First-principles data

Within SOGGA, FeMoO₄ in F4̄3m, no. 216 is found to have an electronic DOS in a window of about ±0.4 eV centered on the Fermi energy of 0.386 states/eV per atom, a spin polarization near E_F of -100 % and a largest single-site spin moment (m_max) of 3.496 μB. A cadmium atom occupying a copper lattice site in CuIn₂PSe₂ in I4̄m2, no. 119 (1 out of 5) was studied in r²SCAN, where its substitution energy E_sub equals 0.1 eV. MgCd3Te4 in P-43m was studied in GGA-PBEsol, where its volume equals 34 Å^3/atom. Within r2SCAN+D3(BJ), In₂Ga₄Te₃SSe₂ in Cm, no. 8 is found to have a volume of 29 Å^3/atom. Within HSE, a strontium atom occupying a titanium lattice site in rutile TiO₂ (1 out of 16) (remark: doubtful) is found to have a calculated largest gap near E_F of 1.603 eV and a M_tot per cell of 2 μB. Experimentally, undoped TiO2 (rutile, P42/mnm) has a band gap of 3.0 eV (direct). Within optB86b-vdW, a neutral zirconium-on-germanium antisite in Zr₄GeP₂ in P2₁/m, no. 11 (28-atom simulation cell) is found to have an electronic DOS in a window of about ±0.4 eV centered on the Fermi energy of 0.593 states/eV per atom. A tantalum atom occupying a gallium lattice site in zincblende GaSb in F4̄3m, no. 216 (6.25% Ta doping) was studied in HSE (remark: doubtful: differences from other cells or methods may come from unequal k-meshes, smearings or other settings), where its calculated largest gap near E_F equals 0.783 eV and its calculated HOMO-LUMO gap equals 0.783 eV. Experiment gives undoped GaSb (sphalerite, F-43m) a band gap of 0.68 eV (298 K). A selenium atom occupying an arsenic lattice site (next to 3 Al and 1 In) in ordered In₀.₆₂₅Al₀.₃₇₅As₀.₂₅Sb₀.₇₅ in Pm, no. 6 (1 out of 4) was studied in r²SCAN, where its unit-cell parameter a equals 9.008 Å, its b equals 4.492 Å, its lattice parameter c equals 12.43 Å, its mean dopant–neighbour distance over the 4 closest atoms equals 2.684 Å and its volume change per atom equals 0.980 %. Within MS0, Be2Hf in P6/mmm is found to have an electronic DOS in a window of about ±0.2 eV centered on the Fermi energy of 0.520 states/eV per atom and an average band velocity magnitude at E_F of 5.024 10⁵ m/s. Within HSE, a neutral Os vacancy in ThOs2 in Fd-3m (24-atom cell, Os-rich) (remark: doubtful: it includes the strain energy of another functional's geometry) is found to have a formation energy E_f of 2.1 eV. Within SCAN+rVV10, Rh4Bi3PS4 in R3 is found to have a m_e* of 0.46 m0. Within GGA-PBEsol, LuCuSi in P6₃/mmc, no. 194 is found to have a volume of 17 Å^3/atom. As measured, it has a volume of 17.33 Å³/atom (diffraction). the CoCu(112̄0) surface in R3̄m, no. 166 (6.2 Å thick film) was studied in GGA-PBEsol, where its magnetic moment per atom equals 0.9 μB/atom. ordered RbCl₀.₇₅Br₀.₂₅ in I4/mmm, no. 139 was studied in WC, where its calculated largest gap near E_F equals 4.918 eV and its calculated HOMO-LUMO gap equals 4.918 eV. Within LDA (VWN), a manganese atom occupying a ruthenium lattice site in Ti₃Ru₂Fe in P4/mmm, no. 123 (12.5% Mn doping) (remark: doubtful: the average over energy may be far from the value at the Fermi level itself, and can even change the other way) is found to have an electronic DOS in a window of about ±0.4 eV centered on the Fermi energy of 0.416 states/eV per atom. Within r²SCAN, a magnesium atom occupying a vanadium lattice site in V₂GaC in P6₃/mmc, no. 194 (1 out of 16) is found to have an electronic DOS in a window of about ±0.4 eV centered on the Fermi energy of 0.537 states/eV per atom. An arsenic atom occupying an indium lattice site in L12 Pt₃In (1 out of 8) was studied in optB88-vdW, where its electronic DOS in a window of about ±0.4 eV centered on the Fermi energy equals 0.633 states/eV per atom. In₂SbAsSn₂S₂ in Pm, no. 6 was studied in SevenNet-l3i5 (machine-learned potential), where its energy of mixing ΔE_mix (reference states: InSbSnS and InAsSnS, both in space group R3m) equals -0.718 meV atom⁻¹. A neutral aluminum-on-barium antisite in BaAlBO₃F₂ in P6₃/m, no. 176 (48-atom simulation cell) was studied in HSE, where its calculated largest gap near E_F equals 3.241 eV, its calculated HOMO-LUMO gap equals 2.787 eV, its M_tot per cell equals 1 μB and its largest single-site spin moment (m_max) equals 0.160 μB. When undoped BaAlBO3F2 (P-62c) is measured, the optical gap is 7.52 eV (UV absorption edge). A neutral sulfur monovacancy (site 5 of 5) in Mo₃ReS₅Se₃ in Cm, no. 8 (relative to the pure elements, supercell of 24 atoms) was studied in HSE (remark: doubtful: it includes the strain energy of another functional's geometry), where its formation energy E_f equals 3.1 eV. WGeSi in I4mm, no. 107 was studied in GGA-PBEsol (remark: doubtful: it relaxed to a cell whose proportions differ from the given one's by over 8%), where its electronic DOS in a window of about ±0.4 eV centered on the Fermi energy equals 0.206 states/eV per atom. Within HSE, a neutral yttrium self-interstitial in Y₃PtAuAgIn₃ in P3, no. 143 (relative to the pure elements, supercell of 27 atoms) (remark: doubtful: it includes the strain energy of another functional's geometry) is found to have a formation energy E_f of 4.0 eV. Within DFT-LDA, a gallium atom occupying a silicon lattice site (site 3 of 8) in Si₈CGe₇ in Pm, no. 6 (1 out of 16) is found to have an electronic DOS in a window of about ±0.4 eV centered on the Fermi energy of 0.142 states/eV per atom. Within GGA-PBEsol, a neutral Cu vacancy in CuI3 in P-1 (32-atom cell) is found to have an electronic DOS in a window of about ±0.4 eV centered on the Fermi energy of 0.592 states/eV per atom.